First-principles data

| Formula | Functional | Remark | Optical refractive index | Birefringence δ | observed |
|---|---|---|---|---|---|
| rocksalt LiH | PBE+D3 | of the electrons alone, at long wavelengths | 2.14 | 0.000 | refractive index = 1.9847 (at 589.2 nm, 298 K, prism refraction) |